V20FeSi4C7 in Cmm2, #35, (112) surface by r2SCAN meta-GGA => surface energy 2.82 J/m²
TiRh3 in Pm-3m, #221 by r2SCAN meta-GGA => bulk modulus 253 GPa
Mg2GaCr3S8 in R-3m, #166 by r2SCAN meta-GGA => volume 19.0 Å³ per atom
InAl3Te4 in P63mc, #186 by r2SCAN meta-GGA => bulk modulus 17 GPa
Cr3GaN in P-4m2, #115, neutral N vacancy, in the nitrogen-rich limit by r2SCAN meta-GGA => defect formation energy 2.36 eV
UPtAl in P-62m, #189 by r2SCAN meta-GGA => net moment 0.00 μB per atom [experiment: saturation moment per atom = 0.46 μB (magnetisation along the easy c axis)]
Re2O5(SO4)2 in Pba2, #32 by r2SCAN+rVV10 => shear modulus 19 GPa, Young's modulus 45 GPa
Sc3ZrO6 in P21/m, #11 by r2SCAN+rVV10 => net moment 0.00 μB per atom
K2SnTe3 in Cmce, #64 by HSE06 hybrid DFT => computed band gap 1.64 eV
Nb2GaC MAX phase in P63/mmc, (10-10) surface by the study of adsorption in BEEF-vdW (on RPBE's structures) => spread of the adsorption energy of H over BEEF-vdW's ensemble 0.07 eV
Ti3B4 in Immm, #71, (001) surface by RPBE => adsorption energy of whole N2 in RPBE -1.57 eV
Ge8Se7S in P-1, #2 by r2SCAN meta-GGA => electronic permittivity by r2SCAN 12.39
Y2MgGe2 in P4/mbm, (221) surface by r2SCAN meta-GGA => surface energy 1.32 J/m²
Sc5N4 in R-3m by DFT (PBEsol) => shear modulus 96 GPa, Young's modulus 238 GPa
RbLa2Se3 in P63/mmc, (0001) surface by r2SCAN meta-GGA => surface energy 0.43 J/m²
MgCdSe2 in Pmn21 by r2SCAN+rVV10 => volume 27.2 Å³ per atom